formula	symmetry	system	theory	result	experimental value
dihafnium sulfide	P6<sub>3</sub>/mmc	(0001) slab, differently terminated	DFT-r2SCAN	surface energy per unit area 2.04 J m-2	-
crystal of CuI grown at anion share 0.8 and a temperature of 200 °C, with sodium doping of 10^15 per cm³	-	-	VASP (PBEsol with hybrid band edges)	log10 of the p-type carrier density in 1/cm³ 18.71; log10(compensating charge concentration [cm^-3]) 16.36; log10 of the solubility limit in cm⁻³ 15.68; supersaturation of the dopant -0.0641 eV	-
Si: silicon with 3 Au added and 1 Si removed, in charge state −1, structure 7962ed	-	-	our DFT code (PBEsol)	energy relative to the initial configuration 0.46 eV	-
Ba<sub>2</sub>PdF<sub>6</sub>	Cmce	-	r2SCAN+rVV10	calculated band gap E<sub>g</sub> 2.23 eV	-
WOs<sub>2</sub>	P2<sub>1</sub>/m	-	DFT-r2SCAN	magnetic moment 0.00 μB/atom	-
Sr<sub>2</sub>BiCoO<sub>6</sub>	P2<sub>1</sub>/c	-	r2SCAN+U	ΔH<sub>f</sub> -2.01 eV per atom	-
TiRuP	P-62m	-	DFT-r2SCAN	magnetic moment 0.00 μB/atom	-
MgCu<sub>4</sub>Sn	F-43m	(100) slab	learned potential, on a structure that it relaxed and DFT didn't	E<sub>ads</sub>(H) (MLIP relaxation and energy) -0.30 eV; MLIP adsorption energy of CH<sub>3</sub> (MLIP-relaxed structure) 0.60 eV; MLP-predicted E<sub>ad</sub> of H minus that of CH<sub>3</sub> on the MLP-relaxed structure -0.90 eV	-
CdI2-type titanium(IV) telluride	-	-	r2SCAN+D4	calculated band gap E<sub>g</sub> 0.00 eV	band gap 0 eV (metallic, no gap)
LuPt<sub>2</sub>Si<sub>2</sub>	I4/mmm	-	DFT-r2SCAN	ΔH<sub>f</sub> -1.02 eV per atom	-
PbYF<sub>7</sub>	P2<sub>1</sub>	-	DFT-r2SCAN	cell volume per atom 15.5 A^3/atom	-
Th<sub>3</sub>Ni<sub>2</sub>B<sub>2</sub>C<sub>3</sub>	I4/mmm	(001) slab	RPBE	RPBE molecular adsorption energy of CO -1.72 eV	-